First-principles data

| crystal | space group | case | method | result | experiment |
|---|---|---|---|---|---|
| 1T-TiS<sub>2</sub> | - | Mo<sub>Ti</sub>, 1 out of 9 | HISS | computed largest gap near E<sub>F</sub> 0.567 eV; computed E<sub>gap</sub> (HOMO-LUMO) 0.000 eV; total spin moment m<sub>s</sub> of the cell 2 μ_B; maximum local spin moment 1.690 μ_B | TiS2 (P-3m1): band gap 0.3 eV (give or take 0.1, an indirect gap, at an unstated temperature, by angle-resolved photoemission, on a nearly stoichiometric sample) |
| orthorhombic Mg3 N4 W1 | Pmn2<sub>1</sub>, no. 31 | - | LAK | computed largest gap near E<sub>F</sub> 4.318 eV; computed E<sub>gap</sub> (HOMO-LUMO) 4.318 eV | - |